First-principles data

InAl3As4 [Cm] by PBEsol -> volume per atom 24.0 Å³ per atom
Sr2P [Pnnm] by WC -> volume per atom 37.4 Å³ per atom
chalcopyrite CuInS2, -1% isotropic strain within the (100) plane by HSE06 -> volume per atom 21.4 Å³ per atom; vs observed: unstrained CuInS2 (I-42d): volume 21.20 Å³/atom (diffraction)
Pt10SiGe [P-1] by HSE12s (remark: doubtful: the cells may differ in a second way, such as a distortion that only some of them made, so their differences needn't come from the stated change) -> volume per atom 15.2 Å³ per atom
MoP [P-6m2], +0.8% uniaxial strain along [1-100] by r2SCAN+SOC -> volume per atom 14.5 Å³ per atom; vs observed: unstrained MoP (P-6m2): volume 14.35 Å³/atom (diffraction)
LaCoPt2Al2 [Cccm] by PET-OMat-S (machine-learned potential) -> volume per atom 17.5 Å³ per atom
SbTe5 [P2/m] by LDA -> volume per atom 31.3 Å³ per atom
Ni4BP [P4/mmm] by SevenNet-l3i5 (machine-learned potential) -> volume per atom 10.6 Å³ per atom
chalcopyrite ZnGeSb2, -1.5% isotropic strain within the (001) plane by LDA -> volume per atom 26.9 Å³ per atom
BaAgZnAl2 [Imm2] by BEEF-vdW -> volume per atom 24.0 Å³ per atom
Cu2HgSnTeSe3 [Cm] by PET-OMat-S (machine-learned potential) -> volume per atom 26.8 Å³ per atom
CaO2 [Cmcm], +3% isotropic strain within the (001) plane by PET-OMat-S (machine-learned potential) -> volume per atom 15.2 Å³ per atom
ZrNiSi2 [P4mm] by r2SCAN -> volume per atom 15.1 Å³ per atom
KBiS2 [P-3m1] by HISS -> volume per atom 27.2 Å³ per atom; vs observed: KBiS2 (R-3m): volume 27.18 Å³/atom (293 K, diffraction)
Ge3Si [R3m], +2% isotropic strain within the (0001) plane by r2SCAN -> volume per atom 22.8 Å³ per atom
LiAlTe2 [P-3m1] by r2SCAN -> volume per atom 24.3 Å³ per atom